First-principles data

DFT-r2SCAN predicts that MnTe (F-43m) has a cell volume per atom of 31.4 Å3/atom. Measurements on MnTe (P63/mmc) find a volume of 24.89 Å³/atom (diffraction).
r2SCAN+U predicts that orthorhombic WO (tungsten monoxide) (Cccm) has a cell volume per atom of 14.4 Å3/atom.
DFT-r2SCAN gives cubic Be1 Cr2 S4 (Fd3̄m) a cell volume per atom of 16.2 Å3/atom.
DFT-r2SCAN gives monoclinic Ga1 Ge1 N3 Zn1 (Cm) a cell volume per atom of 11.4 Å3/atom.
DFT-r2SCAN gives hexagonal Ga1 Ge1 In1 Ni3 (P6̄m2) a cell volume per atom of 14.7 Å3/atom.
optB86b-vdW predicts that orthorhombic Be1 Hf1 Si1 (Pmmm) has a cell volume per atom of 14.1 Å3/atom.
DFT-PBEsol predicts that Y2Zr6N7 (Fm-3m) has a cell volume per atom of 13.2 Å3/atom.
HSEsol gives tetragonal ordered In₀.₅Ga₀.₅Te (I4/mcm) a cell volume per atom of 29.0 Å3/atom.
DFT-r2SCAN predicts that monoclinic C3 N4 Zr8 (C2/m) has a cell volume per atom of 13.3 Å3/atom.
r2SCAN+rVV10 gives tetragonal Ca1 Ge4 Sc3 Te4 (P4mm) a cell volume per atom of 23.2 Å3/atom.
r2SCAN+rVV10 gives tetragonal Ga2 Re1 Sn1 (P4₂/mnm) a cell volume per atom of 19.6 Å3/atom.
DFT-r2SCAN predicts that orthorhombic Mg5 Y1 Zr4 (Cmmm) has a cell volume per atom of 24.0 Å3/atom.
vdW-DF3-opt2 gives LiNdTe5Se (P21/m) a cell volume per atom of 29.1 Å3/atom.
vdW-DF3-opt2 predicts that orthorhombic Ba4 In1 O1 (Cmcm) has a cell volume per atom of 36.1 Å3/atom.
r2SCAN+rVV10 gives orthorhombic Hg2 Po1 Te1 (Cmmm) a cell volume per atom of 38.4 Å3/atom.
DFT-HSE06 predicts that MgGeTeO6 (P42nm) has a cell volume per atom of 10.2 Å3/atom.